Simulation summary

DFT-r2SCAN predicts that In7N3As3Sb (Imm2, #44) has a formation energy per atom of -0.04 eV per atom.
MACE-MPA-0 (machine-learned potential) gives RbNaZnTe2 (C2/c, #15) (remark: without LO-TO splitting) a highest Γ-point phonon frequency of 182 cm-1.
Measurements on ZnS (8-layer polytype, P63mc) find a volume of 19.71 Å³/atom (diffraction). DFT-r2SCAN gives ZnS (zinc sulfide) (P42/mnm, #136) a volume of 20.5 Å³/atom.
DFT-PBEsol predicts that CoPdB2 (P21/c, #14) (+1% uniaxial strain along [010]) has a calculated band gap of 0.00 eV.